Simulation summary

DSH run on trigonal ordered W0.5Mo0.5AsBr (space group P3m1), under biaxial strain of -2% in the (0001) plane finished: calculated smallest direct gap = 1.407 eV
Tersoff (force field) run on tetragonal ordered Si0.5Ge0.5 (space group P-4m2), under biaxial strain of +1.5% in the (100) plane finished: energy relative to the unstrained cell = 5.461 meV/atom, mean in-plane stress, positive in tension = 2.679 GPa
HSE06 run on orthorhombic Ta5Ru (space group Cmmm) finished: volume = 17.0 Å³ per atom
HISS run on orthorhombic V4O9 (space group Pnma), ε_[010] = +1%, uniaxial finished: volume = 11.7 Å³ per atom [expt.: unstrained V4O9 (Pnma): volume 11.76 Å³/atom (diffraction)]
r²SCAN run on orthorhombic NbPd6Cu (space group Amm2) finished: density = 11.18 g/cm³, mean distance to the nearest neighbour = 2.712 Å, lattice constant a = 7.741 Å, lattice constant b = 5.526 Å, lattice constant c = 16.56 Å
TPSS run on alpha-cristobalite SiO2 (space group P41212), [001]–[100] shear strain: +2.25% finished: hole mass (harmonic mean over directions) = 1.708 m_e
PBEsol+DMFT run on orthorhombic Co2BC3 (space group Fmmm) finished: calculated band gap = 0.00 eV
HSE12s run on trigonal Ag2CrO2 (space group P-3m1), FM configuration finished: net moment = 0.59 μB per atom